BaNbO₂N [Pmc2₁, no. 26] by r²SCANh => calculated minimum vertical gap between the valence and conduction bands 2.79 eV, density ρ 6.39 g/cc, decomposition energy (negative if stable) -51 meV atom⁻¹
ScCrO₂(OH)₂ [Fdd2, no. 43] by HSE06 hybrid DFT => calculated minimum vertical gap between the valence and conduction bands 4.71 eV, density ρ 3.97 g/cc
LaAgOTe [P4/nmm, no. 129] by HSE06 hybrid DFT => calculated minimum vertical gap between the valence and conduction bands 2.47 eV
Na₂Pd₂O₃ [P1̄, no. 2] by r2SCAN meta-GGA => calculated minimum vertical gap between the valence and conduction bands 1.25 eV
BaCuP [P6₃/mmc, no. 194] by HSE06 hybrid DFT => calculated minimum vertical gap between the valence and conduction bands 0.94 eV, density ρ 5.45 g/cc, decomposition energy (negative if stable) -85 meV atom⁻¹
BaSi₃P₄S [I2₁2₁2₁, no. 24] by HSE06 hybrid DFT => calculated minimum vertical gap between the valence and conduction bands 1.17 eV
beta-Mg₃As₂ [P3̄m1, no. 164] by HSE06 hybrid DFT => calculated minimum vertical gap between the valence and conduction bands 1.73 eV; vs measured: Mg3As2 (cubic, Ia-3): band gap = 2.6 eV
MgAl₂H₈ [P1, no. 1] by HSE06 hybrid DFT => calculated minimum vertical gap between the valence and conduction bands 4.43 eV
Os₃As₂P₄ [Pnnm, no. 58] by HSE06 hybrid DFT => calculated minimum vertical gap between the valence and conduction bands 1.72 eV, calculated Eg (with SOC) 1.27 eV
grumiplucite (Bi₂HgS₄) [C2/m, no. 12] by HSE06 hybrid DFT => calculated minimum vertical gap between the valence and conduction bands 1.70 eV; vs measured: band gap = 1.41 eV (powder, diffuse reflectance)
Sr2SiSe4 [P21/c] by HSEsol => calculated minimum vertical gap between the valence and conduction bands 3.23 eV, density ρ 4.53 g/cc, decomposition energy (negative if stable) -26 meV atom⁻¹
LiAg₃Mn₂O₆ [C2/m, no. 12] by DFT (PBE) => calculated minimum vertical gap between the valence and conduction bands 1.31 eV
LiCuRuF₆ [C2, no. 5] by HSE06 hybrid DFT => calculated minimum vertical gap between the valence and conduction bands 2.17 eV
Cs₃TaO₄ [I4̄2m, no. 121] by HSE06 hybrid DFT => calculated minimum vertical gap between the valence and conduction bands 4.89 eV
Ag₅I₄Br [Immm, no. 71] by HSE06 hybrid DFT => calculated minimum vertical gap between the valence and conduction bands 2.09 eV
Mo₂Te₃Se [R3m, no. 160] by HSE06 hybrid DFT => calculated minimum vertical gap between the valence and conduction bands 1.41 eV